- α-sodium vanadium trioxide, (110) face, 13.8 Å thick layer: HISS computed minimum direct band gap 5.326 eV; vs experiment: bulk NaVO3 (C2/c): band gap 3.1 eV (powder, 295 K, diffuse reflectance)
- hexagonal zirconium(IV) selenide (P6_3mc), atomically thin sheet, 4-layer slab: HSE06+D3 computed minimum direct band gap 1.773 eV, hole effective mass mh* harmonically averaged over directions 0.197 m0; vs experiment: bulk ZrSe2 (P-3m1): smallest direct gap 1.61 eV
- RbInP (C2/m), (010) surface, 6.2 Å film: optB88-vdW computed minimum direct band gap 0.545 eV
- Li2TiN2 (P-3m1), (11-20) surface, 9.1 Å film: HSE06 hybrid DFT computed minimum direct band gap 2.657 eV
- orthorhombic CdHg2SSe2 (Cmc2_1), (100) face, 19.2 Å thick layer: r2SCAN meta-GGA computed minimum direct band gap 0.758 eV
- tetragonal Hg4MgSTe4 (I-4m2): HSE06 hybrid DFT computed minimum direct band gap 0.500 eV
- orthorhombic HLa2LiO3 (Immm), (010) face, 3.7 Å thick layer: HSE06 hybrid DFT computed minimum direct band gap 4.373 eV
- Ga4SiO8 (C2/m), (110) surface, 8.5 Å film: HSEsol computed minimum direct band gap 3.903 eV
- monoclinic AuBaScSe3 (P2_1/m), (010) face, 4.1 Å thick layer: DFT (PBEsol) computed minimum direct band gap 1.645 eV
- monoclinic Cd3MgTe4 (Cm), (010) face, 11.5 Å thick layer: HSE06 hybrid DFT computed minimum direct band gap 2.499 eV
- Cs3H2F (I4/mmm), (100) surface, 8.7 Å film: HSE06 hybrid DFT computed minimum direct band gap 2.895 eV
- orthorhombic Ba2HfOS3 (Immm), (010) face, 7.5 Å thick layer: HSEsol computed minimum direct band gap 1.971 eV
- monoclinic PdSrTe3Zr (P2_1/m), (010) face, 8.2 Å thick layer: HSE06 hybrid DFT computed minimum direct band gap 1.234 eV
- Sr5Se4Te (I4/m), (001) surface, 9.4 Å film: HSEsol computed minimum direct band gap 2.970 eV
- cubic IrSbTe (P2_13): HSE06 hybrid DFT computed minimum direct band gap 1.687 eV
- CuBO2 (I-42d), (110) surface, 12.2 Å film: HSE06 hybrid DFT computed minimum direct band gap 3.066 eV
- orthorhombic-I hafnium(IV) oxide (Pbca), (010) face, 15.0 Å thick layer: HISS+SOC computed minimum direct band gap 6.172 eV; vs experiment: bulk HfO2 (phase not stated): smallest direct gap 5.9 eV
- orthorhombic zirconium(IV) pyrophosphate (Pnnm), (001) face, 10.9 Å thick layer: HSE03 computed minimum direct band gap 4.090 eV
- monoclinic Sb6Se4Te5 (C2/m), atomically thin sheet, 1 ML: TASK computed minimum direct band gap 1.005 eV
- monoclinic In2O5Sr2 (C2/m), (100) face, 19.2 Å thick layer: r2SCAN meta-GGA computed minimum direct band gap 2.327 eV
- tetragonal Li2RaSe4Sn (I-42m), (100) face, 7.1 Å thick layer: HSE06 hybrid DFT computed minimum direct band gap 3.014 eV
- orthorhombic Bi2F2OS (Pmc2_1), (110) face, 10.3 Å thick layer: DFT-LDA computed minimum direct band gap 2.229 eV
- monoclinic AsCdGeP (Cc), (010) face, 4.1 Å thick layer: DFT (PBEsol) computed minimum direct band gap 1.102 eV
- orthorhombic AlAsInSb (Pmn2_1), (100) face, 6.5 Å thick layer: r2SCAN meta-GGA computed minimum direct band gap 1.444 eV